DFT results

- ScLaCd6 in P4/mmm: WC volume 21.6 Å³/atom
- Mg5Ti2 in R-3m: MACE-MPA-0 (machine-learned potential) volume 20.9 Å³/atom
- stannite HgCu2SiTe4 in I-42m: DFT-PBEsol volume 27.4 Å³/atom
- ordered Hg0.4Mg0.6Te in R3m: PET-MAD-S 1.6 (machine-learned potential) volume 34.5 Å³/atom
- strontium hexaboride (SrB6) in Pm-3m: DFT (LDA) volume 10.1 Å³/atom
- Hg2PdHf in P4/mmm: AM05 volume 18.5 Å³/atom
- aluminum selenide (Al2Se3) in C2/c: DFT-PBEsol volume 21.0 Å³/atom; vs measured: Al2Se3 (Cc): volume 24.63 Å³/atom (diffraction)
- RhNb8 in Fmmm: MACE-MPA-0 (machine-learned potential) volume 17.7 Å³/atom